| Compound | Space group | System | Method | Remark | Result | experiment |
|---|---|---|---|---|---|---|
| D022 TaAl3 | I4/mmm | +2% uniaxial strain along [001], other dimensions held | vdW-DF-C09 | - | lowest zone-center optical phonon frequency (negative if imaginary) 149.0 cm^-1 | - |
| Ba4GaTaO8 | C2/m, #12 | ε_[100] = +2.4%, uniaxial | PBEsol | doubtful | me* 1.62 m₀ | - |
| cubic perovskite RbZnF3 | Pm-3m | +1% biaxial strain in the (111) plane | PBE | - | εs 10 | - |
| bcc Fe | Im-3m, #229 | (111) biaxial strain, ε = +3% | LDA | - | magnetic moment per atom 2.3 Bohr magnetons per atom | unstrained Fe (bcc, Im-3m): saturation moment per atom 2.2 μB |
| Sr2PtO2S2 | Imm2, #44 | pressurized to 3 GPa | PBE | - | longest O bond length in the first coordination shell 2.077 Å; volume strain εV -3.391 % | - |
| Ge3Si3N8 | R3, #146 | applied [0001]–[11-20] shear of +1.5% | PET-OMat-S (machine-learned potential) | - | strain energy 0.832 meV per atom; τ 1.654 GPa | - |
| Li2CuO2 | C2/c | -0.5% uniaxial strain along [100] | SevenNet-0 (machine-learned potential) | - | strain energy 0.069 meV per atom; uniaxial tensile stress (negative in compression) -0.429 GPa | - |
| BaTiO2S | Pm, #6 | ε_[010] = -1.6%, uniaxial | r2SCAN | doubtful | me* 1.18 m₀ | - |
| NiZnSSe | Cm, #8 | - | PBE | - | calculated band gap 0.0 eV | - |
| BaAl2ZrO6 | P4/mmm, #123 | - | PBEsol | - | heat of formation -3.0 eV/atom | - |
| RuPd2NiSi4 | Pm, #6 | - | revTPSS | doubtful: it includes the strain energy of another functional's geometry | heat of formation -0.6 eV/atom | - |
| Mg2ZnO3 | P-3m1, #164 | - | r2SCAN | - | me* 0.34 m₀ | - |
| CaCdZn10 | P6/mmm, #191 | ε_[11-20] = +1.2%, uniaxial | r2SCAN | - | cell volume per atom 17 Å3/atom | - |
| BiTaO4 | Cmmm, #65 | initial structure: P2/m | PBEsol | - | energy relative to the Cmmm phase 0.00 meV per atom | - |
| CdHgSeTe | P3m1, #156 | - | PET-MAD-S 1.6 (machine-learned potential) | - | heat of formation -0.4 eV/atom | - |
| NaLiClBr | R3m, #160 | under uniaxial strain of -2.25% in the [0001] direction, other dimensions fixed | MS2 | doubtful | harmonic average of the effective mass of holes over crystal directions 1.109 m₀ | - |
| ScBa2BiO6 | P4/mmm, #123 | - | MACE-MPA-0 (machine-learned potential) | - | cell volume per atom 16 Å3/atom | - |
| BaSrTi2O6 | Pm, #6 | - | PBEsol | - | me* 0.75 m₀ | - |
| K4PbP2 | R-3m, #166 | - | PBEsol | - | density ρ 2.728 g/cm³; mean nearest-neighbour (NN) spacing 3.032 Å; lattice parameter a 5.598 Å; cell length c 28.63 Å; average distance from the Pb site to its 2 nearest neighbors 2.641 Å | - |
| In2SeS | P-6m2, #187 | (0001) in-plane biaxial strain of +3%, no out-of-plane cell relaxation | HSE06 | - | calculated minimum direct energy gap 0.883 eV | - |
| MgZnSe2 | P-4m2, #115 | - | GW (G0W0 from PBE) | - | calculated band gap 3.1 eV | - |
| Y2GaAsN4 | P3m1, #156 | pressurized to 3 GPa | PBE | - | cell volume per atom 15 Å3/atom | - |
| Ge2PtS3Se3 | - | sheet, +1% biaxial strain in its plane | HSE06@PBE | doubtful | electron affinity (EA) 4.9 eV | - |
| ZnTe | - | - | PBE0@PBE | - | calculated minimum direct energy gap 2.612 eV | band gap 2.25 eV (sphalerite, at Γ) |